Computed values

## tetragonal TaRhNiCu (#119)
hybrid DFT (HSE06) results
computed band gap: 0.0 eV

## rhombohedral CaFCl (#166)
SevenNet-0+D3(BJ) (machine-learned potential) results
volume: 21 Å³ per atom
expt.: CaFCl (P4/nmm): volume = 17.23 Å³/atom (diffraction)

## ScRuGa (P-62m)
hybrid DFT (HSE06) results
volume: 16 Å³ per atom

## tetragonal MnAg₂AuS₄ (#121)
r²SCAN+rVV10 results
volume: 21 Å³ per atom

## tetragonal Mg₃Hf₂Ru (#123)
PET-OMat-S (machine-learned potential) results
elastic constant C44: 34.09 GPa
Poisson's ratio (Hill average): 0.321
longitudinal speed of sound in a polycrystal: 3.714 km/s
transverse speed of sound in a polycrystal: 1.909 km/s
elastic Debye temperature: 231.5 K

## Co3PtN (Pm-3m), -2% biaxial strain in the (001) plane
DFT (PBEsol) results
magnetic moment: 1.0 μB per atom

## monoclinic ScAlTa₂O₈ (#10)
HLE17 results
remark: doubtful
electron effective mass: 1.16 electron masses

## trigonal AsSeCl (#156), -1.5% biaxial strain in the (0001) plane
rVV10 results
lowest optical phonon at the zone centre (negative if imaginary): 103.5 cm⁻¹